Calculated properties

GGA-PBEsol run on Zn₂Hg₂SSe₂Te (No. 25) finished: shear modulus (VRH average) = 19.87 GPa, aggregate Young's modulus Y (VRH) = 53.31 GPa, highest Gamma-point phonon wavenumber of the calculated cell = 251.4 cm-1, E_mix (ref. Hg₄SSe₂Te and Zn₄SSe₂Te, both Pmm2) = 18.89 meV per atom, Voigt-Reuss-Hill Poisson ratio ν_VRH = 0.341, isotropic aggregate VP = 3.475 km s⁻¹
PBE0 run on Fr2PI4Br (I4mm) finished: shear modulus (VRH average) = 3.60 GPa, aggregate Young's modulus Y (VRH) = 9.13 GPa, second-order elastic constant C11 = 10.04 GPa, second-order elastic constant C12 = 3.56 GPa, second-order elastic constant C13 = 5.17 GPa, second-order elastic constant C33 = 11.38 GPa
PET-MAD-S 1.6 (machine-learned potential) run on K₂RbYI₆ (potassium rubidium yttrium iodide) (No. 146) finished: shear modulus (VRH average) = 3.42 GPa, aggregate Young's modulus Y (VRH) = 9.25 GPa, second-order elastic constant C11 = 15.33 GPa, second-order elastic constant C12 = 10.64 GPa, second-order elastic constant C13 = 7.46 GPa, second-order elastic constant C33 = 13.76 GPa
MACE-MPA-0 (machine-learned potential) run on Ti2RhC (P63/mmc) finished: shear modulus (VRH average) = 66.34 GPa, aggregate Young's modulus Y (VRH) = 177.3 GPa, second-order elastic constant C11 = 288.5 GPa, second-order elastic constant C12 = 115.0 GPa, second-order elastic constant C13 = 121.6 GPa, second-order elastic constant C33 = 334.9 GPa
MACE-MPA-0 (machine-learned potential) run on CoInSb (cobalt indium antimonide) (No. 216) finished: shear modulus (VRH average) = 37.90 GPa, aggregate Young's modulus Y (VRH) = 97.25 GPa, second-order elastic constant C11 = 137.8 GPa, second-order elastic constant C12 = 43.11 GPa, second-order elastic constant C44 = 32.64 GPa, Voigt-Reuss-Hill Poisson ratio ν_VRH = 0.283
GGA-PBEsol run on La₂Se₃ (lanthanum selenide) (No. 167) finished: shear modulus (VRH average) = 12.99 GPa, aggregate Young's modulus Y (VRH) = 35.91 GPa, second-order elastic constant C11 = 80.53 GPa, second-order elastic constant C12 = 56.76 GPa, second-order elastic constant C13 = 39.72 GPa
rVV10 run on ScAsS₄ (No. 2) finished: shear modulus (VRH average) = 14.72 GPa, aggregate Young's modulus Y (VRH) = 36.95 GPa, highest Gamma-point phonon wavenumber of the calculated cell = 412.8 cm-1, Voigt-Reuss-Hill Poisson ratio ν_VRH = 0.256
SevenNet-l3i5 (machine-learned potential) run on Sr2Zn2OSe2F2 (I4/mmm) finished: shear modulus (VRH average) = 25.39 GPa, aggregate Young's modulus Y (VRH) = 67.37 GPa, second-order elastic constant C11 = 117.2 GPa, second-order elastic constant C12 = 77.08 GPa, second-order elastic constant C13 = 42.49 GPa, second-order elastic constant C33 = 68.05 GPa
SevenNet-0 (machine-learned potential) run on Li₂TlRhO₄ (lithium thallium rhodium oxide) (No. 10) finished: shear modulus (VRH average) = 27.61 GPa, aggregate Young's modulus Y (VRH) = 75.82 GPa, Voigt-Reuss-Hill Poisson ratio ν_VRH = 0.373, isotropic aggregate VP = 4.333 km s⁻¹, shear sound speed (polycrystalline) = 1.949 km s⁻¹, Debye temperature derived from elastic moduli = 294.3 K
PET-MAD-S 1.6 (machine-learned potential) run on HfPd2Al (P63/mmc) finished: shear modulus (VRH average) = 61.75 GPa, aggregate Young's modulus Y (VRH) = 164.0 GPa, second-order elastic constant C11 = 250.5 GPa, second-order elastic constant C12 = 120.5 GPa, second-order elastic constant C13 = 103.1 GPa, second-order elastic constant C33 = 275.5 GPa
MACE-MPA-0 (machine-learned potential) run on CdMn₂ZrO₆ (cadmium manganese zirconium oxide) (No. 146) finished: shear modulus (VRH average) = 49.01 GPa, aggregate Young's modulus Y (VRH) = 132.0 GPa, second-order elastic constant C11 = 245.7 GPa, second-order elastic constant C12 = 125.5 GPa, second-order elastic constant C13 = 91.33 GPa, second-order elastic constant C33 = 198.0 GPa
PET-OMat-S (machine-learned potential) run on Mg₂Cu₃In intermetallic (No. 65) finished: shear modulus (VRH average) = 34.03 GPa, aggregate Young's modulus Y (VRH) = 88.62 GPa, Voigt-Reuss-Hill Poisson ratio ν_VRH = 0.302, isotropic aggregate VP = 4.417 km s⁻¹, shear sound speed (polycrystalline) = 2.353 km s⁻¹, Debye temperature derived from elastic moduli = 311.0 K
PET-OMAD-S (machine-learned potential) run on Cd₂AgAu₅ intermetallic (No. 139) finished: shear modulus (VRH average) = 23.02 GPa, aggregate Young's modulus Y (VRH) = 65.12 GPa, second-order elastic constant C11 = 156.7 GPa, second-order elastic constant C12 = 106.4 GPa, second-order elastic constant C13 = 115.4 GPa, second-order elastic constant C33 = 152.1 GPa
PET-OMAD-S (machine-learned potential) run on Ca₃MgSc₂Ag₆ intermetallic (No. 107) finished: shear modulus (VRH average) = 21.56 GPa, aggregate Young's modulus Y (VRH) = 56.99 GPa, highest Gamma-point phonon wavenumber of the calculated cell = 215.7 cm-1, E_mix (ref. Ca₂ScAg₃ and Mg₂ScAg₃, both P4/mmm) = 8.212 meV per atom, Voigt-Reuss-Hill Poisson ratio ν_VRH = 0.322, isotropic aggregate VP = 3.795 km s⁻¹
PET-OMat-S (machine-learned potential) run on BeHg₃S₄ (beryllium mercury sulfide) (No. 215) finished: shear modulus (VRH average) = 23.01 GPa, aggregate Young's modulus Y (VRH) = 60.89 GPa, second-order elastic constant C11 = 76.45 GPa, second-order elastic constant C12 = 47.76 GPa, second-order elastic constant C44 = 31.59 GPa, highest Gamma-point phonon wavenumber of the calculated cell = 456.2 cm-1
SOGGA11 run on KRbNa2S2 (P4mm) finished: shear modulus (VRH average) = 7.71 GPa, aggregate Young's modulus Y (VRH) = 19.82 GPa, second-order elastic constant C11 = 32.35 GPa, second-order elastic constant C12 = 1.47 GPa, second-order elastic constant C13 = 12.10 GPa
PET-MAD-S 1.6 (machine-learned potential) run on CdZn4Se4Te (Imm2) finished: shear modulus (VRH average) = 24.68 GPa, aggregate Young's modulus Y (VRH) = 64.33 GPa, Voigt-Reuss-Hill Poisson ratio ν_VRH = 0.303, isotropic aggregate VP = 4.010 km s⁻¹, shear sound speed (polycrystalline) = 2.130 km s⁻¹, Debye temperature derived from elastic moduli = 242.5 K
GGA-PBEsol run on CsYTe₂ (cesium yttrium telluride) (No. 160) finished: shear modulus (VRH average) = 16.49 GPa, aggregate Young's modulus Y (VRH) = 41.70 GPa, second-order elastic constant C11 = 47.57 GPa, second-order elastic constant C12 = 18.67 GPa, second-order elastic constant C13 = 18.69 GPa
SevenNet-l3i5 (machine-learned potential) run on MgHg₂Zn₂O₅ (magnesium mercury zinc oxide) (No. 160) finished: shear modulus (VRH average) = 26.47 GPa, aggregate Young's modulus Y (VRH) = 73.08 GPa, second-order elastic constant C11 = 135.2 GPa, second-order elastic constant C12 = 75.18 GPa, second-order elastic constant C13 = 75.46 GPa, second-order elastic constant C33 = 210.0 GPa
r²SCAN run on α-MgSO₄ finished: shear modulus (VRH average) = 58.12 GPa, aggregate Young's modulus Y (VRH) = 140.3 GPa, Voigt-Reuss-Hill Poisson ratio ν_VRH = 0.207, isotropic aggregate VP = 7.177 km s⁻¹, shear sound speed (polycrystalline) = 4.362 km s⁻¹
MACE-MPA-0 (machine-learned potential) run on Zr₃Nb₂WN₆ (zirconium niobium tungsten nitride) (No. 156) finished: shear modulus (VRH average) = 139.3 GPa, aggregate Young's modulus Y (VRH) = 356.9 GPa, second-order elastic constant C11 = 461.8 GPa, second-order elastic constant C12 = 159.1 GPa, second-order elastic constant C13 = 184.1 GPa, second-order elastic constant C33 = 467.2 GPa
PET-MAD-S 1.6 (machine-learned potential) run on Ti₂PtPdGa₂ intermetallic (No. 187) finished: shear modulus (VRH average) = 53.32 GPa, aggregate Young's modulus Y (VRH) = 142.9 GPa, second-order elastic constant C11 = 269.9 GPa, second-order elastic constant C12 = 132.0 GPa, second-order elastic constant C13 = 95.75 GPa, second-order elastic constant C33 = 187.9 GPa
PET-OMat-S (machine-learned potential) run on Pb₄S₆SeTe (No. 160) finished: shear modulus (VRH average) = 3.17 GPa, aggregate Young's modulus Y (VRH) = 8.79 GPa, second-order elastic constant C11 = 16.73 GPa, second-order elastic constant C12 = 9.10 GPa, second-order elastic constant C13 = 11.04 GPa, second-order elastic constant C33 = 21.98 GPa
PET-MAD-S 1.6 (machine-learned potential) run on RhPtZnGa intermetallic (No. 47) finished: shear modulus (VRH average) = 63.96 GPa, aggregate Young's modulus Y (VRH) = 171.3 GPa, Voigt-Reuss-Hill Poisson ratio ν_VRH = 0.339, isotropic aggregate VP = 4.500 km s⁻¹, shear sound speed (polycrystalline) = 2.223 km s⁻¹, Debye temperature derived from elastic moduli = 309.1 K
SevenNet-l3i5 (machine-learned potential) run on RbKAs₂F₈ (No. 5) finished: shear modulus (VRH average) = 4.61 GPa, aggregate Young's modulus Y (VRH) = 12.14 GPa, highest Gamma-point phonon wavenumber of the calculated cell = 580.4 cm-1, Voigt-Reuss-Hill Poisson ratio ν_VRH = 0.318, isotropic aggregate VP = 2.377 km s⁻¹, shear sound speed (polycrystalline) = 1.227 km s⁻¹
PET-OMAD-S (machine-learned potential) run on Ni₃PtSi₈ (nickel platinum silicide) (No. 221) finished: shear modulus (VRH average) = 36.21 GPa, aggregate Young's modulus Y (VRH) = 100.5 GPa, highest Gamma-point phonon wavenumber of the calculated cell = 414.3 cm-1, E_mix (ref. NiSi₂ and PtSi₂, both Fm-3m) = 15.33 meV per atom, Voigt-Reuss-Hill Poisson ratio ν_VRH = 0.388, isotropic aggregate VP = 5.765 km s⁻¹
EAM (force field) run on Ag9Cu (P4/mmm) finished: shear modulus (VRH average) = 31.60 GPa, aggregate Young's modulus Y (VRH) = 86.33 GPa, second-order elastic constant C11 = 163.0 GPa, second-order elastic constant C12 = 65.60 GPa, second-order elastic constant C13 = 96.52 GPa, second-order elastic constant C33 = 124.8 GPa
GGA-PBEsol run on CaAl₂Si₂O₈ (No. 147) finished: shear modulus (VRH average) = 45.95 GPa, aggregate Young's modulus Y (VRH) = 119.8 GPa, second-order elastic constant C11 = 187.0 GPa, second-order elastic constant C12 = 81.58 GPa, second-order elastic constant C13 = 56.34 GPa; vs expt.: CaAl2Si2O8 (Ca-feldspar, P-1): Young's modulus 99 GPa; CaAl2Si2O8 (anorthite, P-1): shear modulus 39.9 GPa (298 K, Voigt-Reuss-Hill average)
PET-OMAD-S (machine-learned potential) run on α-RuP₄ finished: shear modulus (VRH average) = 96.74 GPa, aggregate Young's modulus Y (VRH) = 238.6 GPa, Voigt-Reuss-Hill Poisson ratio ν_VRH = 0.233, isotropic aggregate VP = 7.516 km s⁻¹, shear sound speed (polycrystalline) = 4.433 km s⁻¹, Debye temperature derived from elastic moduli = 590.6 K
r²SCAN run on Ga2O3 (R-3) finished: shear modulus (VRH average) = 94.07 GPa, aggregate Young's modulus Y (VRH) = 241.6 GPa, second-order elastic constant C11 = 396.6 GPa, second-order elastic constant C12 = 157.8 GPa, second-order elastic constant C13 = 93.41 GPa; vs expt.: Ga2O3 (C2/m): shear modulus 79.9 GPa (single crystal, resonant ultrasound spectroscopy); Ga2O3 (β, C2/m): Young's modulus 261 GPa (single crystal, nanomechanical resonators)
GGA-PBEsol run on NiWF₆ (nickel tungsten fluoride) (No. 148) finished: shear modulus (VRH average) = 20.45 GPa, aggregate Young's modulus Y (VRH) = 49.72 GPa, second-order elastic constant C11 = 46.65 GPa, second-order elastic constant C12 = 5.03 GPa, second-order elastic constant C13 = 27.69 GPa, second-order elastic constant C33 = 78.82 GPa
PET-OMAD-S (machine-learned potential) run on Hf₃CN₂ (No. 139) finished: shear modulus (VRH average) = 167.4 GPa, aggregate Young's modulus Y (VRH) = 411.0 GPa, second-order elastic constant C11 = 466.7 GPa, second-order elastic constant C12 = 193.0 GPa, second-order elastic constant C13 = 101.1 GPa, second-order elastic constant C33 = 541.0 GPa